Formula & Symmetry & Case & Functional & Remark & Computed direct gap E_g,dir [eV] & lab value \\
\hline
ordered Ga0.25Al0.75N & Pm & +2% (010) biaxial strain, out-of-plane dimension fixed & r2SCAN meta-GGA & - & 3.716 & Ga0.25Al0.75N (alloy, wurtzite, P63mc): band gap 5.25 eV (film, 300 K, deep-UV photoluminescence) \\
MgPbSSe & P3m1 & - & GGA-PBE & - & 1.909 & - \\
AlBN2 & P-3m1 & - & vdW-DF & - & 2.084 & - \\
SeTeW & P63mc & biaxially strained by -2.25% in the (0001) plane & PBE+D3(BJ) & - & 1.250 & - \\
cobalt aluminum oxide spinel & - & +3.6% (001) biaxial strain, out-of-plane dimension fixed & PBE+U & - & 3.914 & CoAl2O4 (Fd-3m): band gap 3.9 eV (powder, nanostructure, diffuse reflectance) \\
ordered Ga0.5Al0.5P0.25As0.75 & P-4m2 & +1% (001) biaxial strain, out-of-plane dimension fixed & optB88-vdW & - & 1.078 & - \\
ordered SnZr0.5Ti0.5O3 & P4mm & - & LAK & - & 2.812 & - \\
rutile TiO2 & P42/mnm & +2.4% biaxial strain in the (110) plane, other dimensions held & GGA-PBEsol & - & 1.767 & unstrained TiO2 (rutile, P42/mnm): smallest direct gap 3.2 eV \\
zinc-blende germanium carbide & F-43m & +3% (001) biaxial strain, out-of-plane dimension fixed & DFT-LDA & - & 2.745 & - \\
sodium yttrium tetrafluoride & R-3m & in the unit cell of NaInF4 & GGA-PBEsol & - & 7.039 & - \\
ordered Mg0.5Zn0.5O & P4/mmm & biaxially strained by -0.75% in the (001) plane & HSE06@PBE & - & 4.618 & Mg0.5Zn0.5O (alloy, P63mc): band gap 4.5 eV (film) \\
2H delafossite copper(I) aluminate & - & - & GGA-PBEsol & - & 2.653 & - \\
MgCdGe2P4 & I-4 & -1.2% biaxial strain in the (001) plane & HSE06@PBE & - & 2.275 & - \\
YC3O6H3 & R3m & in the unit cell of NdC3O6H3 & HSE06 hybrid DFT & - & 5.825 & - \\
ZnGa6SiN8 & P-42m & +2.4% shear strain between [110] and [001] & HSE06@PBE & - & 3.091 & - \\
ordered Cd0.5Zn0.5Ga2O4 & C2/m & biaxially strained by +0.5% in the (001) plane & PBE+D3 & - & 0.709 & - \\
FeSi-type ruthenium monosilicide & P213 & biaxially strained by -0.75% in the (110) plane & PBE0@PBE & doubtful: the step to a band edge, which was taken from another method's bands, may not hold here & 1.044 & unstrained RuSi (P213): band gap 0.26 eV (electrical transport) \\
zinc-blende BP & F-43m & +1.5% uniaxial strain along [111] & GW (G0W0 from PBE) & - & 4.047 & BP (F-43m): smallest direct gap 4.25 eV (film, photo- and electroreflectance) \\
CuAu-ordered GaInP2 & P-4m2 & - & HSE06@PBE & - & 1.752 & GaInP2 (alloy, F-43m): band gap 1.9 eV (295 K) \\
cubic strontium zirconium oxide & Pm-3m & - & PBE0@PBE & - & 6.282 & - \\
AlInO3 & R32 & -3.6% (10-10) biaxial strain, out-of-plane dimension fixed & GGA-PBE & - & 3.156 & - \\
cubic strontium titanium oxide & Pm-3m & +1% strain applied along the [111] axis & GGA-PBEsol & - & 2.079 & unstrained SrTiO3 (cubic perovskite, Pm-3m): smallest direct gap 3.75 eV (Γ-Γ) \\
MoSeTe & Pm & biaxially strained by +0.8% in the (001) plane & HSE06@PBE & - & 1.302 & - \\
CdHgTe2 & Pmc21 & - & TASK & - & 0.841 & - \\